We ran r2SCAN on tetragonal Sc₆Ru₄FeCo (P4/mmm, tetragonal) (+3% uniaxial strain along [100]) and found that its theoretical band gap is 0.0 eV.
When cubic Cs₂NaCoC₆N₆ (Fm3̄m, cubic) (+3.6% biaxial strain in the (001) plane) is calculated with GLLB-SC, the theoretical band gap is 6.5 eV.
When orthorhombic sulfurous anhydride (Aea2, orthorhombic) (at 1.5 GPa) is calculated with HSE06+D3, the theoretical band gap is 4.2 eV.
When hexagonal tin(II) oxide (P6₃mc, hexagonal) is calculated with r2SCAN+rVV10, the theoretical band gap is 1.3 eV. As measured, SnO (P4/nmm) has a band gap of 0.7 eV (indirect, approximate).
When trigonal Nb₂Ta₂SSe₇ (P3m1, trigonal) is calculated with HSE06+D3(BJ), the theoretical band gap is 0.0 eV.
When tetragonal Cs₂SnBr₄I₂ (I4/mmm, tetragonal) is calculated with HSE06, the theoretical band gap is 2.0 eV. When Cs2SnBr4I2 (alloy, Fm-3m) is measured, the band gap is 1.63 eV (film, from diffuse reflectance spectra).
When W2Pt2AlCu (P21/m) (-2% biaxial strain in the (001) plane) is calculated with BLYP, the theoretical band gap is 0.0 eV.
When tetragonal WMoPd₄ (P4/mmm, tetragonal) is calculated with SCAN, the theoretical band gap is 0.0 eV.
We ran rVV10 on triclinic C₁₀HgMn₂O₁₀ (P1̄, triclinic) (at 1.5 GPa) and found that its theoretical band gap is 2.6 eV.
When orthorhombic Hf₃Rh₅ (Pbam, orthorhombic) is calculated with BLYP, the theoretical band gap is 0.0 eV.
We ran AM05 on demicheleite-(Cl) (bismuth thiochloride) (Pnma, orthorhombic) and found that its theoretical band gap is 1.8 eV. In the lab, it shows a band gap of 1.89 eV (SbSI type).
When cubic tricopper nitride is calculated with r2SCAN+D3(BJ)-ATM, the theoretical band gap is 0.2 eV. When it is measured, the optical gap is 1.92 eV (anti-ReO3, UV-vis absorption).
When tetragonal W₈Co (I4/mmm, tetragonal) is calculated with r2SCAN, the theoretical band gap is 0.0 eV.
We ran HSE06 on tetragonal NpS₂ (P4/nmm, tetragonal) and found that its theoretical band gap is 0.0 eV.
We ran HISS+SOC on La2Cu2AlGa5 (Amm2) (-1.2% uniaxial strain along [001]) and found that its theoretical band gap is 0.0 eV.
When tetragonal KFeP (P4/nmm, tetragonal) (at 1.5 GPa) is calculated with TPSS, the theoretical band gap is 0.0 eV.
We ran HSE06 on monoclinic Pb₄Cd₂Te₅Se (C2/m, monoclinic) (-3% biaxial strain in the (001) plane) and found that its theoretical band gap is 0.3 eV.
When trigonal Sb₂CuTe₄ (P3m1, trigonal) (on the lattice of Sb2AgTe4) is calculated with HSE06, the theoretical band gap is 0.0 eV.
We ran HSE06 on rhombohedral copper indium selenide (R3m, rhombohedral) and found that its theoretical band gap is 0.0 eV. In the lab, CuInSe2 (chalcopyrite, I-42d) shows a band gap of 1.02 eV (300 K).
We ran PBEsol on an atomically thin sheet of indium(II) selenide (+0.8% uniaxial strain along a shortest lattice vector) and found that its theoretical band gap is 1.6 eV.
When trigonal Hg₂Pb₃SnS₆ (P3m1, trigonal) is calculated with r2SCANh, the theoretical band gap is 0.6 eV.
We ran HSE06 on orthorhombic NiCu₅Sn₂ (Pmm2, orthorhombic) and found that its theoretical band gap is 0.0 eV.
We ran HSE06 on PtPd3P (C2/m) and found that its theoretical band gap is 0.0 eV.
When tetragonal cadmium germanium diarsenide (I4̄2d, tetragonal) (on the lattice of CdGeP2) is calculated with r2SCAN, the theoretical band gap is 0.8 eV. In experiments on unstrained CdGeAs2 (chalcopyrite, I-42d), the band gap is 0.53 eV (298 K).
When ZrPd2CoSi4 (Pm) is calculated with PBEsol, the theoretical band gap is 0.0 eV.
When orthorhombic SrCaTi₂O₆ (Pmn2₁, orthorhombic) (on the lattice of SrCaZr2O6) is calculated with r2SCAN, the theoretical band gap is 3.0 eV.
We ran PBEsol on Cs3RbNa2BiAs (P3m1) and found that its theoretical band gap is 0.1 eV.
We ran r2SCAN+rVV10 on triclinic C₆H₁₀Cl₄N₄Pt (P1̄, triclinic) (at 2 GPa) and found that its theoretical band gap is 2.6 eV.
When orthorhombic BaGa₂B₂O₇ (Cmcm, orthorhombic) (-4.5% biaxial strain in the (001) plane) is calculated with HSE06, the theoretical band gap is 6.0 eV.
We ran HSE06 on tetragonal TiNi₂Ga (P4/mmm, tetragonal) (-1.6% biaxial strain in the (001) plane) and found that its theoretical band gap is 0.0 eV.
When TaS2 (R-3m) (-1% uniaxial strain along [0001]) is calculated with r2SCAN+D3(BJ), the theoretical band gap is 0.0 eV.
We ran PBEsol on PtCuGaZn (F-43m) (on the lattice of PtCuGaAl) and found that its theoretical band gap is 0.0 eV.